Computed values

We ran PBE0-1/3 on rhombohedral CsNdO₂ (R3̄m) (under an applied pressure of 8 GPa) and found that its largest on-site spin moment is 2.850 Bohr magnetons.
When tetragonal CrFe₅Ir₂N₂ (I4/mmm) is calculated with DFT-HSE06 (remark: doubtful), the largest on-site spin moment is 3.184 Bohr magnetons.
When rhombohedral Li₂NiO₂ (R3̄m) is calculated with DFT-PBEsol, the largest on-site spin moment is 1.518 Bohr magnetons.
When rhombohedral CsErS₂ (R3̄m) is calculated with DFT-r2SCAN, the largest on-site spin moment is 2.796 Bohr magnetons.
When CuSiO3 (Pmma) (+3% uniaxial strain along [010]) is calculated with HSE06+D3(BJ) (remark: not the ground state), the largest on-site spin moment is 0.780 Bohr magnetons, the E_strain is 11.40 meV/atom and the longitudinal stress in uniaxial tension (+) or compression (−) is 10.83 GPa.
We ran DFT-HSE06 on rhombohedral CrRu₂Pb (R3̄m) and found that its largest on-site spin moment is 3.089 Bohr magnetons.
Experimentally, unstrained NiO (rhombohedral, R-3m) has an ordered moment of 2 μB (for Ni, neutron diffraction). We ran r2SCANh on rhombohedral nickel oxide (R3̄m) ([11̄00] axis strained uniaxially by -1%) and found that its largest on-site spin moment is 1.672 Bohr magnetons, its E_strain is 0.756 meV/atom and its longitudinal stress in uniaxial tension (+) or compression (−) is -2.673 GPa.
In the lab, FeC2N2S2 (C2/m) shows an ordered moment of 4.95 μB (for Fe, 10 K, neutron powder diffraction). When FeC2N2S2 (C2/m) is calculated with r2SCAN+rVV10 (remark: not the ground state), the largest on-site spin moment is 3.392 Bohr magnetons.
We ran LAK on tetragonal FeGa₂Te₄ (P4̄2m) (remark: not the ground state) and found that its largest on-site spin moment is 3.394 Bohr magnetons.
We ran DFT-r2SCAN on rhombohedral MnZnSn₂O₆ (R3) and found that its largest on-site spin moment is 4.338 Bohr magnetons.
When monoclinic CoFCl (P2₁/m) is calculated with DFT-HSE06, the largest on-site spin moment is 2.730 Bohr magnetons.
We ran DFT-PBEsol on monoclinic V₃GaO₈ (Cm) (ε = -3.6% along [010], all other strain components zero) and found that its largest on-site spin moment is 0.691 Bohr magnetons, its E_strain is 16.48 meV/atom and its longitudinal stress in uniaxial tension (+) or compression (−) is -13.62 GPa.